Simulation summary

| Compound | Symmetry | Case | Theory | Remark | Result | observed |
|---|---|---|---|---|---|---|
| rhombohedral ordered Sn0.25Si0.75 | R3m, #160 | under uniaxial strain of +1% in the [11-20] direction | PBEsol | - | mean transverse normal strain -0.242 % | - |
| trigonal Be2 Cd1 Hg1 S4 | P3m1, #156 | +1.5% uniaxial deformation along [0001], cell otherwise fixed | PBEsol | - | E_strained − E_unstrained 2.265 meV atom⁻¹; uniaxial stress (tension positive) 2.494 GPa | - |
| trigonal H8 K2 Si1 Zn1 | P3m1, #156 | - | PBE+D3(BJ) | - | formation energy per atom -0.01 eV atom⁻¹ | - |
| alpha-Bi2SeO5 | - | +0.8% (001) biaxial strain | PBE+D3(BJ) | - | cell volume per atom 16.3 Å³ per atom | unstrained Bi2SeO5 (Aem2): volume 15.91 Å³/atom (293 K, diffraction) |
| trigonal Ga1 In3 S2 Se2 | P3m1, #156 | -1.5% (0001) biaxial strain | PBE+D3(BJ) | - | cell volume per atom 25.8 Å³ per atom | - |
| NiAsS3 | - | sheet | revPBE | - | E_vac − E_CBM 4.94 eV | - |
| monoclinic Ag1 In1 | C2/m, #12 | +1.5% (001) biaxial strain | r2SCAN+SOC | - | density of states within about 0.2 eV of the Fermi energy 0.308 states/eV per atom; mean Fermi speed 12.22 10⁵ m/s; average in-plane normal stress (+ tensile, − compressive) 1.238 GPa | - |
| monoclinic Co2 Pt2 Si1 Ti3 | Pm, #6 | - | PET-OMat-S (machine-learned potential) | - | cell volume per atom 14.3 Å³ per atom | - |
| Nb1 S4 W1 | - | two-dimensional crystal, +2% in-plane uniaxial strain perpendicular to the shortest lattice vector, other dimensions fixed | PBEsol | - | vacuum work function 5.99 eV | - |
| ScAlO3 | P4/mbm | - | rigid-ion Morse (force field) | - | Debye temperature from elastic constants 820.9 K | - |
| KGeI3 | Pm-3m | - | PET-MAD-S 1.6 (machine-learned potential) | - | formation energy per atom -0.96 eV atom⁻¹ | - |
| trigonal In4 S2 Se1 Te1 | P3m1, #156 | - | PBE+D3(BJ) | - | cell volume per atom 29.0 Å³ per atom | - |
| tetragonal Nb1 Si2 Ti1 | P4/mmm, #123 | - | LDA | - | cell volume per atom 16.0 Å³ per atom | - |
| cubic Cr1 Li1 Ru2 | Fm-3m, #225 | -1% (001) biaxial strain | PBE | - | cell volume per atom 12.2 Å³ per atom | - |
| Nb2C | P-3m1 | - | PBEsol | - | cell length a 3.108 angstrom; length of lattice vector c 4.945 angstrom; crystal density 7.939 g/cm³; avg. NN distance rNN 2.179 angstrom | a = 3.122, c = 4.964 Å (Mo2C type), density 7.85 g/cm³ (Mo2C type, x-ray) |
| PbO | Pmn21 | - | r2SCAN+rVV10 | - | theoretical VBM–CBM gap 2.03 eV | PbO (tetragonal alpha-PbO (litharge), P4/nmm): band gap 1.8 eV (single crystal, reflectivity) |
| trigonal C2 Mo3 N2 Zr1 | P-3m1, #164 | +1% (11-20) biaxial strain | r²SCAN | - | cell volume per atom 11.1 Å³ per atom | - |
| rhombohedral Co1 Fe1 | R-3m, #166 | - | PBEsol | - | free-carrier plasma energy in the c direction 5.618 eV; (ρλ)_avg over directions 5.922 10⁻¹⁶ Ω m²; in-plane ρλ product 5.464 10⁻¹⁶ Ω m²; ρ0λ along c 7.114 10⁻¹⁶ Ω m² | - |
| rhombohedral Fe1 Mn1 O3 | R3c, #161 | pressure: 6 GPa | PBEsol | - | cell volume per atom 8.5 Å³ per atom | - |
| tetragonal K3 Nb1 O8 | I-42m, #121 | - | PBE0@PBE | - | theoretical VBM–CBM gap 5.87 eV | - |
| SnS2 | - | sheet | optB88-vdW | - | E_vac − E_CBM 5.63 eV | - |
| cubic B1 La1 Pd3 | Pm-3m, #221 | pressure: 16 GPa | PET-MAD-S 1.6 (machine-learned potential) | - | cell volume per atom 15.1 Å³ per atom | B1 La1 Pd3 (Pm-3m) at ambient pressure: volume 15.13 Å³/atom (diffraction) |
| tetragonal C1 Hf1 Mo2 N2 | I4/mmm, #139 | - | SCAN | doubtful: it includes the strain energy of another functional's geometry | formation energy per atom -0.53 eV atom⁻¹ | - |
| tetragonal O6 Sn1 Sr1 Zr2 | P4/mmm, #123 | - | PBE | - | theoretical VBM–CBM gap 2.82 eV | - |
| tetragonal Ge2 Pb1 Si1 | P-4m2, #115 | under +3% shear between [100] and [001] | PET-MAD-S 1.6 (machine-learned potential) | - | E_strained − E_unstrained 2.776 meV atom⁻¹; τ_shear 1.108 GPa | - |
| orthorhombic Hf1 Ni1 Si2 | Pmma, #51 | pressure: 12 GPa | PBE | - | distance from Si to its farthest first-shell neighbor 2.700 angstrom; volume change -7.571 % | - |
| LaAg | Pm-3m | - | PBEsol | - | cell volume per atom 26.4 Å³ per atom | volume 26.58 Å³/atom (diffraction) |
| beta-lithium nitride | P63/mmc, #194 | +0.75% (10-10) biaxial strain | LDA | without LO-TO splitting | highest Γ-point phonon frequency 628 cm^-1 | - |
| tetragonal Al1 Re2 | I4/mmm, #139 | in the unit cell of Au2Al | LDA | - | density of states within about 0.2 eV of the Fermi energy 0.609 states/eV per atom; mean Fermi speed 4.767 10⁵ m/s | - |
| rock-salt HgTe | Fm-3m | started as P3121 | MACE-MPA-0 (machine-learned potential) | doubtful: the cell's symmetry or starting geometry may have kept it from a lower structure | cell volume per atom 29.5 Å³ per atom | HgTe (F-43m): volume 33.50 Å³/atom (diffraction) |
| β′-AgZn | - | under uniaxial strain of +1% in the [111] direction | PBEsol+SOC | - | density of states within about 0.2 eV of the Fermi energy 0.249 states/eV per atom; mean Fermi speed 13.96 10⁵ m/s | - |
| monoclinic ordered Nb0.5Ta0.5W | P2/m, #10 | -1.6% (001) biaxial strain | PBE | - | density of states within about 0.2 eV of the Fermi energy 0.697 states/eV per atom; mean Fermi speed 5.717 10⁵ m/s; average in-plane normal stress (+ tensile, − compressive) -4.844 GPa | - |